Computed values

## SnO in Pmn2$_1$, orthorhombic, free-standing 2D crystal, 1-layer
HSE06@PBE results
ionization potential: 6.0 eV
measured: SnO (P4/nmm): ionisation energy 4.65 eV (film, p-type, measured in air, photoelectron spectroscopy in air)

## InLiS$_2$, film, in (11-20) orientation,, about 8 Å thick, orientation given in the ordered crystal's axes, with tellurium in place of the outermost sulfur
PBE+D3(BJ) results
ionization potential: 5.8 eV

## ZnBeO$_2$ in I-42d, tetragonal, (110) slab, 4.5 Å thin film
PBEsol results
ionization potential: 6.3 eV

## rhombohedral MoS$_2$, free-standing 2D crystal, thickness of 3 layers
LDA results
remark: doubtful
ionization potential: 5.4 eV
measured: MoS2 (2H monolayer, P63/mmc): ionisation energy 6.02 eV (monolayer, UPS)

## AlInGaN$_3$ in C2/m, monoclinic, (100) slab, 22.5 Å thin film
LDA results
ionization potential: 6.9 eV

## ordered PbS$_{0.5}$Se$_{0.5}$ in R-3m, rhombohedral, (11-20) slab, 4.3 Å thin film
PBEsol results
ionization potential: 4.9 eV

## AgGaAsBr in Cc, (010) surface, 12.5 Å film
PBEsol results
ionization potential: 4.9 eV

## ordered W$_{0.5}$Mo$_{0.5}$STe in Cm, monoclinic, free-standing 2D crystal, thickness of 2 layers
r²SCAN+D3(BJ) results
ionization potential: 5.1 eV

## FeOCl-type ZrNI, free-standing 2D crystal, thickness of 2 layers
PBE+D3(BJ) results
ionization potential: 5.8 eV

## InCu$_2$ScO$_4$ in P-3m1, trigonal, (11-20) slab, 6.4 Å thin film
WC results
ionization potential: 4.4 eV

## BiAgAsI in R3m, rhombohedral, (11-20) slab, 12.5 Å thin film
PBE results
remark: doubtful: the cells may differ in a second way, such as a distortion that only some of them made, so their differences needn't come from the stated change
ionization potential: 4.9 eV

## ordered In$_{0.75}$Ga$_{0.25}$N in Cm, monoclinic, (010) slab, 8.6 Å thin film
SCAN results
ionization potential: 5.6 eV

## rock-salt PbSe, (110) slab, 11.0 Å thin film
revTPSS results
ionization potential: 4.5 eV

## ordered Ga$_{0.5}$Al$_{0.5}$P in P-4m2, tetragonal, (100) slab, 13.6 Å thin film
HSE06@PBE results
ionization potential: 6.0 eV

## Si, (001) slab, slab thickness 6.8 Å, H-passivated
PBE results
ionization potential: 5.3 eV

## NaAuO2 in C2/m, (100) surface, 8.9 Å film
PBE+D4 results
ionization potential: 5.5 eV